Simulation summary

A tantalum-on-hafnium substitution (TaHf) in D023 HfAl₃ (10% Ta) was studied in DFT-PBEsol, where its lattice parameter along the a axis equals 3.965 Å, its cell length c equals 17.02 Å, its average distance from the impurity site to the 12 nearest atoms equals 2.851 Å and its change in cell volume per atom equals -0.746 %. Within DFT-PBE, PtSeTe in P3m1 is found to have a lattice parameter along the a axis of 3.959 Å and a cell length c of 5.172 Å. Within DFT-PBEsol, GaAlO₃ in R32 is found to have a lattice parameter along the a axis of 4.896 Å, a cell length c of 13.23 Å, a crystallographic density Dx of 5.246 g/cm³, an average nearest-neighbor distance of 1.898 Å and an average distance d_avg from Ga to the 6 nearest atoms of 1.999 Å. Pb₃Sn₂S₅ in C2/m was studied in DFT-PBE, where its lattice parameter along the a axis equals 13.97 Å, its b equals 4.206 Å and its cell length c equals 10.32 Å. An aluminum-on-gallium substitution (AlGa) in InGaS₃ in R32 (1 in 6) was studied in DFT-PBE, where its lattice parameter along the a axis equals 6.437 Å, its cell length c equals 17.27 Å, its average distance from the impurity site to the 6 nearest atoms equals 2.461 Å and its change in cell volume per atom equals -0.542 %. Within rVV10, a sulfur-on-bromine substitution (SBr) (next to 1 Cr and 2 Cu) in CuCrBr₄ in P2/m (1 in 16) is found to have a lattice parameter along the a axis of 5.996 Å, a b of 3.698 Å, a cell length c of 6.671 Å, an average distance from the impurity site to the 3 nearest atoms of 2.267 Å and a change in cell volume per atom of -0.909 %. ordered Hg₀.₂₅Zn₀.₇₅S in P3m1 was studied in DFT-r2SCAN, where its lattice parameter along the a axis equals 3.881 Å and its cell length c equals 25.80 Å. A cadmium-on-sodium substitution (CdNa) (14-fold site) in α-NaHg (12.5% Cd) was studied in DFT-PBE, where its lattice parameter along the a axis equals 7.171 Å, its b equals 10.87 Å, its cell length c equals 5.326 Å, its average distance from the impurity site to the 14 nearest atoms equals 3.436 Å and its change in cell volume per atom equals -2.292 %. Within DFT-PBE, Ga3NPAs in P3m1 is found to have a lattice parameter along the a axis of 3.743 Å and a cell length c of 9.232 Å. In experiments on AuSn (P63/mmc), a = 4.32, c = 5.53 Å (NiAs type) and the density is 11.6 g/cm³ (NiAs type). NiAs-type AuSn was studied in DFT-PBE, where its lattice parameter along the a axis equals 4.414 Å, its cell length c equals 5.659 Å, its crystallographic density Dx equals 10.98 g/cm³, its average nearest-neighbor distance equals 2.872 Å and its minimum distance between any two atoms equals 2.829 Å. Within DFT-r2SCAN, a bromine-on-sulfur substitution (BrS) (site 3 of 3) in Pb₃S₂Se in P1̄ (1 in 12) is found to have a lattice parameter along the a axis of 4.283 Å, a b of 8.617 Å, a cell length c of 9.592 Å, an average distance from the impurity site to the 6 nearest atoms of 3.228 Å and a change in cell volume per atom of 1.393 %. Measurements on SrCO3 (Pnma) find a = 5.11 Å (oP20, on the paper's own axes) and a density of 3.8 g/cm³ (strontianite, specific gravity). Within DFT-PBE, SrCO₃ in Pnma is found to have a lattice parameter along the a axis of 7.133 Å, a b of 9.006 Å, a cell length c of 4.647 Å, a crystallographic density Dx of 3.285 g/cm³, an average nearest-neighbor distance of 1.543 Å and a minimum distance between any two atoms of 1.292 Å. In experiments on LaNiZn (P-62m), a = 7.285, c = 3.938 Å (single crystal, single-crystal diffraction). LaNiZn in P6̄2m was studied in DFT-PBE, where its lattice parameter along the a axis equals 7.285 Å, its cell length c equals 3.942 Å, its crystallographic density Dx equals 7.231 g/cm³, its average nearest-neighbor distance equals 2.771 Å and its minimum distance between any two atoms equals 2.581 Å. Within r²SCAN+D3(BJ), ordered HfSnS₁.₅Se₂.₅ in Pm is found to have a lattice parameter along the a axis of 6.525 Å, a b of 3.727 Å and a cell length c of 12.26 Å. FePd₃Cu₃Al in P4̄m2 was studied in DFT-PBEsol, where its lattice parameter along the a axis equals 3.694 Å and its cell length c equals 7.595 Å. Within r²SCAN+D3(BJ), a cadmium-on-antimony substitution (CdSb) (site 1 of 2) in ordered BiSbS₀.₅Te₂.₅ in Cm (1 in 6) is found to have a lattice parameter along the a axis of 7.386 Å, a b of 4.266 Å, a cell length c of 20.33 Å, an average distance from the impurity site to the 6 nearest atoms of 3.058 Å and a change in cell volume per atom of -1.164 %.